Calculated properties

[PET-OMat-S (machine-learned potential)] TaNi₃Ge₂ in P6₃/mmc: formation energy per atom = -0.31 eV per atom
[rVV10] W3TiS6Te2 in Imm2: N(E) within ~0.4 eV of E_F = 0.410 states/eV per atom
[hybrid DFT (HSE06)] ZrV₂ in P6/mmm: formation energy per atom = 0.33 eV per atom
[DFT-PBEsol] Mn₃NiAl₄ in Fmmm: total magnetic moment per atom = 0.71 μB per atom
[DFT (LDA)] PbTe in P6₃/mmc, +1% strain applied along the [0001] axis: volume per atom = 33.5 Å3/atom [experimental value: unstrained PbTe (Fm-3m): volume = 33.60 Å³/atom (diffraction)]
[hybrid DFT (HSE06)] Zr2Ti2Ru3N7 in R3m: computed VBM–CBM gap = 0.00 eV
[DFT (r2SCAN)] Hf₂CN in C2/m: shortest center-to-vertex distance in the C coordination polyhedron = 2.264 Å, largest C–ligand distance in the first coordination shell = 2.297 Å
[DFT (r2SCAN)] Hf₄ZrN₄ in I4/m, under biaxial strain of -0.5% in the (001) plane: strain energy = 0.935 meV/atom, average in-plane normal stress (+ tensile, − compressive) = -1.936 GPa
[DFT (r2SCAN)] hexagonal PdTe, under +0.75% shear between [11̄00] and [0001]: N(E) within ~0.2 eV of E_F = 0.474 states/eV per atom, ⟨v_F⟩ = 5.950 10⁵ m/s, strain energy = 0.040 meV/atom, τ_shear = 0.112 GPa
[vdW-DF] Na₂ScRuO₆ in P4/mmm, ordered P4/mmm structure with 33% unlike-atom pairs: N(E) within ~0.4 eV of E_F = 0.628 states/eV per atom, maximum spin magnetic moment on a single atom = 0.004 μB
[DFT-PBEsol] Ba2TcSe4 in I4/mmm, +2.4% biaxial strain in the (100) plane: N(E) within ~0.2 eV of E_F = 0.609 states/eV per atom, strain energy = 7.613 meV/atom, average in-plane normal stress (+ tensile, − compressive) = 1.930 GPa
[HSE12s] 1T-PtTe₂, +2% biaxial (0001) strain at constant perpendicular cell length: N(E) within ~0.2 eV of E_F = 0.335 states/eV per atom, ⟨v_F⟩ = 4.915 10⁵ m/s
[DFT (r2SCAN)] CsAuHgS₂ in Cmme: Debye temperature Θ_D from the average sound velocity = 98.66 K
[MACE-MPA-0 (machine-learned potential)] Sc₂TiO₃ in P3̄m1: formation energy per atom = -2.87 eV per atom
[DFT (r2SCAN)] V₅W₂ in R3̄m: N(E) within ~0.2 eV of E_F = 1.204 states/eV per atom
[TASK] LaGaB₂O₆ in R3̄, fixed YGaB₂O₆ cell (remark: doubtful): hole eff. mass (directional harmonic avg.) = 2.116 m_0
[rev-vdW-DF2] In2S2Se in R-3m: volume per atom = 23.5 Å3/atom
[PET-MAD-S 1.6 (machine-learned potential)] AgH₂OCl in Pmma, +2% biaxial (001) strain at constant perpendicular cell length: strain energy = 2.266 meV/atom, average in-plane normal stress (+ tensile, − compressive) = 1.228 GPa
[PET-OMat-S (machine-learned potential)] ordered Ba₀.₇₅Ca₀.₂₅Te in P4/mmm: formation energy per atom = -1.72 eV per atom
[r2SCAN+D3(BJ)] ordered Ga₀.₅Al₀.₅Se in P6̄m2, under biaxial strain of -1% in the (0001) plane: m_e* = 0.59 m_0
[DFT (LDA)] NaAc₂FeSe₆ in Fm3̄m: computed VBM–CBM gap = 0.00 eV
[M08-SO] Mg2Zn3S4Te in R3m: onset energy of strong light absorption (abs. coeff. 10/μm) = 5.554 eV, spectral reflectance at 589 nm = 12.78 %, n at 589 nm = 2.113, extinction coefficient κ (λ = 589 nm) = 0.000, n at 193 nm = 2.903, extinction coefficient κ (λ = 193 nm) = 0.363
[DFT-PBEsol] BaCaAl₄Se₄Te₄ in C222: median of the energy distribution of optical transitions = 4.726 eV
[hybrid DFT (HSE06)] chalcopyrite AgGaS₂ in I4̄2d: computed min. direct gap = 2.273 eV, hole eff. mass (directional harmonic avg.) = 0.564 m_0 [experimental value: band gap = 2.7 eV (chalcopyrite, 298 K)]
[DFT-PBEsol] MgAl₂O₄ spinel, under biaxial strain of -1% in the (110) plane: m_e* = 0.38 m_0
[PBEsol+DMFT] L10 NbIr, under biaxial strain of -1.6% in the (100) plane: max. long-lived d moment (PM state) = 0.130 μB, maximum equal-time d-shell moment = 1.712 μB, quasiparticle mass enhancement 1/Z = 1.073
[DFT-PBEsol] Np₂Rh₂Al in P4/mbm: compression modulus = 134 GPa
[TASK] Cu2InAlSSe3 in P1: computed min. direct gap = 1.366 eV
[evGW0@r2SCAN] Ga2In3N5 in C2/m: computed VBM–CBM gap = 1.21 eV
[DFT-PBEsol] TiCr₂AlC₂ in P6₃/mmc, -1% strain applied along the [0001] axis: cell parameter a = 2.891 Å, unit-cell parameter c = 17.50 Å, density = 5.318 g/cm^3, mean NN distance = 2.092 Å, shortest center-to-vertex distance in the C coordination polyhedron = 1.943 Å, largest C–ligand distance in the first coordination shell = 2.125 Å [experimental value: unstrained TiCr2AlC2 (P63/mmc): density = 5.04 g/cm³ (ceramic); unstrained TiCr2AlC2 (P63/mmc): a = 2.926, c = 17.867 Å (295 K, powder X-ray diffraction)]
[DFT-PBEsol] RbIn₂TiCl₆ in R3, under biaxial strain of -1.5% in the (0001) plane: cell parameter a = 7.385 Å, unit-cell parameter c = 19.27 Å, density = 3.150 g/cm^3, mean NN distance = 2.611 Å, shortest center-to-vertex distance in the In coordination polyhedron = 3.026 Å, largest In–ligand distance in the first coordination shell = 3.160 Å
[DFT (r2SCAN)] Ti₂FePdSb₂ in I4̄2d, external pressure of 5 GPa: computed VBM–CBM gap = 0.88 eV